Simulation summary

At the EAM (force field) level, Ti$_{3}$Co$_{2}$Au$_{3}$ (P$\bar{6}$2m) (+1.12% [11$\bar{2}$0]/[0001] shear strain) shows a strain-induced change in total energy of 0.285 meV atom⁻¹ and a shear stress σ$_{s}$ of 0.501 GPa.
At the rVV10 level, C5H14ClN3 (P21/c) (at 8 GPa) shows a mean atomic volume of 6.6 Å3/atom. When C5H14ClN3 (P21/c) at ambient pressure is measured, the volume is 8.96 Å³/atom (143 K, diffraction).
At the HSE06 hybrid DFT level, Mg$_{2}$ZnSn$_{3}$O$_{6}$ (Cm) shows a crystal density of 4.725 g/cc, a mean nearest-neighbour (NN) spacing of 2.051 Å, a cell parameter a of 14.16 Å, a unit-cell parameter b of 5.382 Å, a lattice parameter c of 5.305 Å and an angle between the a and c axes of the conventional cell of 100.1 deg.
According to DFT (PBEsol), ZrSiC2 (P3m1) has a mean atomic volume of 13.1 Å3/atom.
At the r2SCAN meta-GGA level, ScTa$_{2}$Al$_{4}$ (I4/mmm) shows an electronic density of states near the Fermi level (within about 0.2 eV) of 0.366 states/eV per atom.
At the PBE+U level, SrV3Mn4O12 (R-3) shows a maximum local spin moment of 3.950 μB.
According to DFT-LDA, Mn$_{4}$N (Pm$\bar{3}$m) ((110) in-plane biaxial strain of +3%) has a mean atomic volume of 10.1 Å3/atom. Experimentally, unstrained Mn4N (Pm-3m) has a volume of 11.57 Å³/atom (diffraction).
According to DFT (PBEsol), Li$_{2}$MgCdN$_{2}$ (R3m) has an electron band mass of 0.11 m0.
At the DFT (PBEsol) level, WCo$_{2}$Pt (I$\bar{4}$m2) (FM ordering) shows an electronic density of states near the Fermi level (within about 0.4 eV) of 0.987 states/eV per atom, a spin polarization ratio near the Fermi energy of -32.56 % and a maximum local spin moment of 0.926 μB.
According to DFT (PBEsol), TbSF (P4/nmm) has a calculated bandgap of 0.00 eV.
According to MS1, Mg$_{2}$SiGeP$_{2}$As$_{2}$ (P1) (P1 configuration, 50% heteroatomic pairs) (remark: doubtful: it includes the strain energy of another functional's geometry) has an energy difference ΔE with respect to the C2 arrangement having 67% dissimilar-atom pairs of 2.679 meV atom⁻¹.
According to Stillinger-Weber (force field), Cd$_{2}$HgZnS$_{4}$ (Pm) has a mean atomic volume of 23.6 Å3/atom.
At the HSE06 hybrid DFT level, KBrI$_{6}$ (C2/m) shows a calculated bandgap of 1.92 eV.
According to PET-OMat-S (machine-learned potential), Ba$_{5}$Mg (P$\bar{6}$2m) has a ΔE relative to C2/m of 61.24 meV atom⁻¹.
According to SCAN+rVV10, VBiO$_{3}$ (Pm$\bar{3}$m) (remark: not the ground state) has a total magnetic moment per atom of 0.36 μB/atom.
At the HSE06 hybrid DFT level, NiAgPd$_{2}$Au$_{2}$ (P3m1) (remark: doubtful) shows an enthalpy of formation of -0.13 eV atom⁻¹.
At the r2SCAN+rVV10 level, K$_{5}$AgO$_{2}$Se (P4/mmm) (ε_[001] = +1%, uniaxial) shows a mean atomic volume of 27.9 Å3/atom.
According to PET-MAD-S 1.6 (machine-learned potential), VWB$_{4}$ (Pmmm) (ε_[100] = -2%, uniaxial) has a mean atomic volume of 8.1 Å3/atom.
At the MACE-MPA-0 (machine-learned potential) level, MnPd5 (Amm2) (-1.5% uniaxial strain along [100]) shows a strain-induced change in total energy of 2.180 meV atom⁻¹ and a uniaxial normal stress (compression negative) of -2.998 GPa.
At the DFT (PBEsol) level, UAu$_{2}$ (P6/mmm) (remark: not the ground state; without LO-TO splitting) shows a highest Γ-point phonon frequency of 148 cm-1.
According to DFT (PBEsol), BeHg3S2Te2 (R3m) (remark: without LO-TO splitting) has a highest Γ-point phonon frequency of 577 cm-1.
According to HSE06 hybrid DFT, SrLi2Ag (Cmcm) (remark: without LO-TO splitting) has a highest Γ-point phonon frequency of 305 cm-1.
At the HSE06 hybrid DFT level, Cs$_{2}$TaOBr$_{5}$ (I4mm) (at p = 3 GPa) shows a calculated min. direct gap of 2.896 eV.
According to HSE06 hybrid DFT, Zr$_{2}$VAl$_{3}$ (R$\bar{3}$m) (↑↓↑↓ spin stacking of (10$\bar{1}$0) planes) has a calculated bandgap of 0.00 eV.
At the HSE06+D3(BJ) level, CH$_{3}$N$_{3}$O$_{2}$Se (P$\bar{1}$) (at p = 4 GPa) shows a calculated bandgap of 4.87 eV.
At the DFT (PBEsol) level, HfTiMoCo (P4mm) shows a mean atomic volume of 15.2 Å3/atom.
According to DFT (PBEsol), TaW$_{7}$ (I4/mmm) has a C$_{33}$ of 518.9 GPa, a C$_{44}$ of 140.6 GPa, a Poisson's ratio (Hill) of 0.296, a longitudinal wave velocity of the polycrystalline aggregate of 5.128 km s⁻¹, a transverse wave speed c$_{T}$ in a polycrystalline solid of 2.761 km s⁻¹ and a Debye temperature derived from elastic moduli of 365.1 K.
According to r2SCAN meta-GGA, Ni2CuAl (P4/mmm) has a C$_{13}$ of 164.3 GPa, a C$_{33}$ of 233.9 GPa, a C$_{44}$ of 146.2 GPa, a Poisson's ratio (Hill) of 0.291, a longitudinal wave velocity of the polycrystalline aggregate of 6.318 km s⁻¹ and a transverse wave speed c$_{T}$ in a polycrystalline solid of 3.428 km s⁻¹.
According to DFT (PBEsol), BaMgCu (P4/nmm) (-2% biaxial strain in the (001) plane) (remark: doubtful) has a strain-induced change in total energy of 1.154 meV atom⁻¹.
According to r2SCAN meta-GGA, VZrCN (R3m) (+0.5% uniaxial strain along [0001]) has a mean atomic volume of 10.7 Å3/atom.
According to r2SCAN meta-GGA, Ga4NP2As (Pmm2) has a crystal density of 4.886 g/cc, a mean nearest-neighbour (NN) spacing of 2.177 Å, a cell parameter a of 3.727 Å, a unit-cell parameter b of 7.525 Å, a lattice parameter c of 5.208 Å and an average distance from the Ga site to its first coordination shell of 2.234 Å.
At the DFT (PBEsol) level, Sr2Zn2SiGe (P-6m2) shows an electronic density of states near the Fermi level (within about 0.2 eV) of 0.246 states/eV per atom.